Simulation summary

[r2SCAN] orthorhombic Mg2HgZnTe2Se2 in Pmm2, no. 25: electron band mass = 0.14 m_e
[PBEsol] wurtzite CdO in P63mc, started as Cmc21: formation energy = -1.01 eV/atom [experimental value: CdO (monteponite, Fm-3m): formation enthalpy -61.7 kcal/mol (298 K)]
[HISS] orthorhombic TaW5 in Cmmm, no. 65: min. optical phonon freq. at Γ (imag. as negative) = 161.6 cm^-1
[HSE06] monoclinic RbKAuSb in P2_1/m, no. 11 (remark: doubtful): harmonic mean of the directional hole effective masses = 1.561 m_e
[AM05] tetragonal MgNbCo2 in P4/mmm, no. 123: min. optical phonon freq. at Γ (imag. as negative) = 161.2 cm^-1
[HSE06] Ni3Si in Pm-3m, -1% uniaxial strain along [110]: theoretical band gap Eg = 0.00 eV [experimental value: unstrained Ni3Si (Pm-3m): band gap 0 eV (metallic, no gap)]
[HSE06] orthorhombic W3TiC4 in Amm2, no. 38: electronic density of states near the Fermi level (within about 0.2 eV) = 0.365 states/eV per atom
[LDA] hexagonal hafnium(IV) telluride in P6_3mc, no. 186: formation energy = -0.81 eV/atom
[AM05] orthorhombic Pd2Au in Immm, no. 71: electronic density of states near the Fermi level (within about 0.2 eV) = 1.503 states/eV per atom, average vF = 2.694 10⁵ m/s
[PBEsol] rhombohedral Sr2Ir3Rh in R-3m, no. 166: resistivity–mean free path product in the basal plane = 12.24 10⁻¹⁶ Ω m², ρ × λ parallel to the c axis = 16.55 10⁻¹⁶ Ω m², ν_VRH = 0.338, longitudinal sound velocity vl (polycrystalline) = 4.265 km s⁻¹, polycrystalline transverse sound velocity = 2.109 km s⁻¹, Debye temperature from elastic constants = 266.3 K
[PBEsol] hexagonal HfAuZn in P-6m2, no. 187: electronic density of states near the Fermi level (within about 0.2 eV) = 0.558 states/eV per atom, average vF = 5.631 10⁵ m/s, shear modulus (VRH average) = 58.41 GPa, VRH-averaged elastic modulus E = 154.3 GPa, second-order elastic constant C11 = 271.3 GPa, second-order elastic constant C12 = 109.2 GPa
[GFN1-xTB (tight binding)] gamma-copper monoiodide, under 1 GPa: atomic volume = 29.2 Å3/atom [experimental value: CuI (F-43m) at ambient pressure: volume 27.74 Å³/atom (diffraction)]
[r2SCAN] Sr2NiCuSb2 in P-6m2, -1.2% biaxial strain in the (0001) plane (remark: without LO-TO splitting): highest phonon wavenumber at q = 0 (without LO–TO splitting) = 224 cm^-1
[r2SCAN] rhombohedral CdGaAsSe in R3m, no. 160: atomic volume = 25.5 Å3/atom
[r2SCAN] Ba2SrAg in P4mm, on the lattice of Ba2SrZn: resistivity–mean free path product in the basal plane = 26.66 10⁻¹⁶ Ω m², ρ × λ parallel to the c axis = 25.36 10⁻¹⁶ Ω m²
[r²SCAN+D3(BJ)-ATM] trigonal RbCdInBr6 in P312, no. 149: min. optical phonon freq. at Γ (imag. as negative) = 34.27 cm^-1, ⟨ε∞⟩ = 3.093, directionally averaged long-wavelength refractive index = 1.759, linear birefringence (e-ray index minus o-ray index) = -0.137